Calculated properties

Calculations on CaIn4S5 (Imm2) with r²SCAN+rVV10 yield a volume per atom of 22.7 Å3/atom.

Calculations on SnMg4B2 (Cm) with DFT (r2SCAN) yield a volume per atom of 16.7 Å3/atom.

With r²SCAN+rVV10, we obtain for Y2Te2S (Pnma) a volume per atom of 26.8 Å3/atom.

Calculations on MgCuO2 (C2) with DFT (r2SCAN) yield a volume per atom of 9.6 Å3/atom.

Calculations on HgBaKSb (P4/nmm) with DFT (r2SCAN) yield a volume per atom of 36.8 Å3/atom.

With r²SCAN+U, we obtain for corundum-type In2O3 (R-3c) a volume per atom of 12.8 Å3/atom. In experiments on it, the volume is 12.61 Å³/atom (diffraction).

With DFT (r2SCAN), we obtain for Ni8Fe12Mg3B6 (Fm-3m) a volume per atom of 10.6 Å3/atom.

Calculations on CrTa17C9 (P3m1) with DFT (r2SCAN) yield a volume per atom of 13.7 Å3/atom.

Calculations on W2Fe4MgBa5KRbO19 (P3m1) with DFT (r2SCAN) yield a volume per atom of 14.9 Å3/atom.

With r²SCAN+U, we obtain for VTi15O24 (P1) a volume per atom of 10.8 Å3/atom.

Calculations on Mn2MoO5 (I41/amd) with r²SCAN+U yield a volume per atom of 14.2 Å3/atom.

With DFT (r2SCAN), we obtain for Sr2TeO5 (C2/c) a volume per atom of 14.8 Å3/atom.

Calculations on Fe2PdSn (P21/m) with DFT (r2SCAN) yield a volume per atom of 15.8 Å3/atom.

Calculations on TaCN3 (P2/m) with r²SCAN+rVV10 yield a volume per atom of 13.9 Å3/atom.

With DFT (r2SCAN), we obtain for GaZnCuS3 (C222_1) a volume per atom of 18.9 Å3/atom.

With DFT (r2SCAN), we obtain for VAlScFeN4 (P4mm) a volume per atom of 9.5 Å3/atom.